First-principles data

- ZnGePAs (I212121), ε = +2% along [010], all other strain components zero: HSE06@PBE calculated band gap 1.12 eV
- aluminum niobate (Pbcn): PBE0 calculated band gap 5.01 eV
- perovskite strontium ferrate(IV), ferromagnetic: r²SCAN calculated band gap 0.00 eV [lab value: SrFeO3 (Pm-3m): band gap = 0.0 eV (film, ellipsometry)]
- B2 TiPt (Pm-3m): r²SCAN+rVV10 calculated band gap 0.00 eV